Simulation summary

La4Ni3O10 (Cmce)
functional: r²SCAN+D3
unit cell dimension a: 5.391 angstrom
b-axis length: 27.774 angstrom
lattice parameter c: 5.478 angstrom
observed: a = 5.413, b = 27.96, c = 5.462 Å (diffraction, on the paper's own axes)

dhcp La
functional: r²SCAN+D4
unit cell dimension a: 3.762 angstrom
lattice parameter c: 11.971 angstrom
observed: a = 3.76 Å (hcp, 293 K)